{"formula": "chalcopyrite AgFeSe2", "case": "using the r²SCAN-relaxed structure", "xc": "LC-ωPBE", "computed minimum direct band gap [eV]": 6.30}
{"formula": "chalcopyrite-type ZGP", "case": "using the r²SCAN-relaxed structure", "xc": "B3LYP", "computed minimum direct band gap [eV]": 2.55, "experiment": "smallest direct gap 2.37 eV (chalcopyrite, 300 K, A transition, pseudodirect material)"}
{"formula": "B-type samaria", "case": "using the r²SCAN-relaxed structure", "xc": "HISS", "remark": "4f levels left out", "computed minimum direct band gap [eV]": 6.14, "experiment": "Sm2O3 (B-form, C2/m): optical gap 5.04 eV (film, 298 K, UV absorption edge)"}
{"formula": "titanium oxybromide", "sg": "Pmmn", "case": "cell and atomic positions from r²SCAN+U+rVV10", "xc": "B3LYP", "computed minimum direct band gap [eV]": 2.51, "experiment": "band gap 1.65 eV (bulk)"}
{"formula": "K2AgIn3Se6", "sg": "C2/c", "case": "r2SCAN+rVV10 optimized structure", "xc": "DD-RSH-CAM with spin-orbit coupling", "computed minimum direct band gap [eV]": 2.69}
{"formula": "Ba2YInTe5", "sg": "Cmc21", "case": "r2SCAN+rVV10 optimized structure", "xc": "HSE06 with spin-orbit coupling", "computed minimum direct band gap [eV]": 1.14, "experiment": "band gap 1.36 eV (powder, diffuse reflectance)"}
{"formula": "normal spinel magnesium aluminum oxide", "xc": "B3LYP", "computed minimum direct band gap [eV]": 7.55}
{"formula": "RbCuZrSe3", "sg": "Cmcm", "xc": "optB88-vdW", "computed minimum direct band gap [eV]": 0.30, "experiment": "band gap 0.95 eV (diffuse reflectance)"}